DFT-PBEsol predicts that BaAlSiH [P3m1] has a volume of 20.3 Å³ per atom.
GFN1-xTB (tight binding) gives alpha-PbO2-type titanium dioxide a volume of 9.2 Å³ per atom. In the lab, TiO2 (P42/mnm) shows a volume of 10.41 Å³/atom (diffraction).
DFT (r2SCAN) predicts that C$_{5}$Hf$_{8}$ [R$\bar{3}$m] has a volume of 15.2 Å³ per atom.
DFT-PBEsol predicts that AuAg2PdIn [R3m] (-3.6% biaxial strain in the (0001) plane) has a volume of 16.7 Å³ per atom.
DFT (r2SCAN) gives ordered In$_{0.75}$Ga$_{0.25}$P [Cm] (uniaxial strain ε = -1% along [001]) a volume of 24.2 Å³ per atom.
PET-MAD-S 1.6 (machine-learned potential) predicts that Ba$_{2}$CuSe$_{3}$ [P$\bar{6}$] (P = 4.5 GPa) has a volume of 34.0 Å³ per atom.
MACE-MPA-0 (machine-learned potential) gives ordered Si$_{0.5}$Ge$_{0.5}$ [I$\bar{4}$m2] a volume of 17.3 Å³ per atom.
GFN1-xTB (tight binding) gives CoNi$_{3}$Si$_{8}$ [Cmmm] (+1% (001) biaxial strain) a volume of 14.7 Å³ per atom.
SevenNet-l3i5 (machine-learned potential) predicts that CSiTaTi [R3m] (P = 4.5 GPa) has a volume of 13.0 Å³ per atom.
DFT-PBE predicts that spinel magnesium thioaluminate has a volume of 19.3 Å³ per atom. In experiments on MgAl2S4 (Pnma), the volume is 19.10 Å³/atom (diffraction).
DFT-PBEsol predicts that w-indium nitride (-1.2% (11$\bar{2}$0) biaxial strain) has a volume of 15.3 Å³ per atom. In experiments on unstrained InN (P63mc), the volume is 15.39 Å³/atom (diffraction).
vdW-DF-cx gives cesium nickel chloride [P6$_{3}$/mmc] (uniaxial strain ε = +1.2% along [0001]) a volume of 25.8 Å³ per atom. Measurements on unstrained CsNiCl3 (P63/mmc) find a volume of 25.93 Å³/atom (100 K, diffraction).
PBE+D3(BJ) gives zincblende mercury sulfide a volume of 25.8 Å³ per atom. Experimentally, HgS (F-43m) has a volume of 25.05 Å³/atom (diffraction).
DFT-PBE gives Nb$_{3}$O$_{8}$W [P2/m] (uniaxial strain ε = -2% along [010]) a volume of 11.8 Å³ per atom.
SevenNet-0 (machine-learned potential) gives Ni$_{3}$Sn$_{4}$ [C2/m] (P = 1.5 GPa) a volume of 18.0 Å³ per atom. When Ni3Sn4 (C2/m) at ambient pressure is measured, the volume is 17.86 Å³/atom (diffraction).
PBE+D3(BJ) gives NbS$_{5}$SeSn$_{2}$ [P3m1] a volume of 21.6 Å³ per atom.
DFT-PBE gives A15 IrV$_{3}$ a volume of 13.7 Å³ per atom. Experimentally, IrV3 (Pm-3n) has a volume of 13.70 Å³/atom (diffraction).
DFT-PBEsol gives N$_{2}$VZr [P4/mmm] a volume of 10.4 Å³ per atom.
MACE-MPA-0+D3(BJ) (machine-learned potential) predicts that aluminum sulfide [Cc] has a volume of 21.2 Å³ per atom.
DFT-PBEsol gives Ca$_{2}$Cl$_{7}$Na$_{3}$ [I4/mmm] a volume of 28.5 Å³ per atom.
DFT (LDA) predicts that As$_{2}$B$_{5}$P$_{3}$ [R3m] (uniaxial strain ε = -1.5% along [0001]) has a volume of 11.9 Å³ per atom.
MACE-MPA-0 (machine-learned potential) gives LaLuO$_{6}$Y$_{2}$ [P3m1] (-1.5% (0001) biaxial strain) a volume of 14.0 Å³ per atom.
DFT (LDA) predicts that Au [Fm-3m] has a volume of 16.6 Å³ per atom. When it is measured, the volume is 16.88 Å³/atom (293 K, diffraction).
DFT-PBEsol gives ordered Sc$_{0.8}$Al$_{0.2}$N [Immm] (+1.5% (001) biaxial strain) a volume of 10.9 Å³ per atom.